Simulation summary

| Formula | Space group | Case | Theory | Remark | Result | observed |
|---|---|---|---|---|---|---|
| face-centered cubic Au | - | - | revTPSS | - | unit cell dimension a 4.082 Å | a = 4.079 Å (cubic, 300 K) |
| pyrochlore Sn2Ta2O7 | - | - | revPBE | - | volume 14.2 A^3/atom | volume = 13.08 Å³/atom (diffraction) |
| Al20 La1 Ti2 | Fd-3m | - | HSEsol | - | net magnetic moment μ 0.00 μB per atom | - |
| NiSO4·H2O | C2/c | - | r2SCANh | - | isotropic modulus of rigidity 34.7 GPa; E_iso 89.2 GPa; isotropic Poisson's ratio 0.286; C11 168 GPa; C12 72.4 GPa; C13 40.7 GPa | - |
| perovskite YFeO3 | - | - | r2SCAN0 | in its own antiferromagnetic order | net magnetic moment μ 0.00 μB per atom | - |
| Bi2 O5 Sr2 | Pnma | - | BLYP | - | unit cell dimension a 15.362 Å; b lattice parameter 6.274 Å; cell length c 7.838 Å | a = 14.293, b = 6.172, c = 7.651 Å (XRD, on the paper's own axes) |
| Ni1 O4 W1 | P2/c | - | revPBE | - | formation energy -1.53 eV atom⁻¹ | formation enthalpy = -1128.8 kJ/mol (monoclinic, 298 K) |
| Ge1 O3 Sr1 | Pm-3m | - | BEEF-vdW | - | volume 11.5 A^3/atom | Ge1 O3 Sr1 (C2/c): volume = 15.91 Å³/atom (293 K, diffraction) |
| Au2 Y1 | I4/mmm | - | vdW-DF3-opt2 | - | volume 20.7 A^3/atom | - |
| tetragonal Fe2B | I4/mcm | - | MS2 | - | unit cell dimension a 5.026 Å; cell length c 4.256 Å | a = 5.109, c = 4.248 Å (CuAl2 type) |
| La3 Te4 | I-43d | - | revPBE | - | unit cell dimension a 9.764 Å | a = 9.619 Å (diffraction) |
| mixed-valence perovskite CsAuI3 | - | r2SCAN+rVV10 optimized structure | G0W0 and the Wannier-Mott model, for the lowest exciton, which may be dark or indirect | with the binding by the Wannier–Mott model | calculated optical band gap energy 0.88 eV | band gap = 1.06 eV (powder, optical absorption edge) |
| Ba1 F4 Mn1 | Cmc21 | - | optB88-vdW | - | unit cell dimension a 4.269 Å; b lattice parameter 15.028 Å; cell length c 5.939 Å | a = 4.219, b = 15.098, c = 6.001 Å (245 K, diffraction, on the paper's own axes) |
| NbSe3 | P21/m | - | SCAN | - | isotropic modulus of rigidity 21.9 GPa; E_iso 54.3 GPa; isotropic Poisson's ratio 0.236; C11 35.1 GPa; C12 12.1 GPa; C13 18.8 GPa | Young's modulus = 250 GPa (298 K, along chain axis, vibrating reed) |
| Ge1 K4 P4 S12 | C2/c | - | RPBE | it relaxed far from the starting structure | calculated bandgap 2.34 eV | Ge1 K4 P4 S12 (monoclinic): band gap = 3.0 eV (single crystal) |
| orthorhombic Sb2Se3 | Pnma | - | r2SCAN0 | - | unit cell dimension a 12.423 Å; b lattice parameter 3.960 Å; cell length c 11.995 Å | a = 11.775, b = 3.975, c = 11.626 Å (orthorhombic, 300 K, Pnma setting, powder XRD, on the paper's own axes) |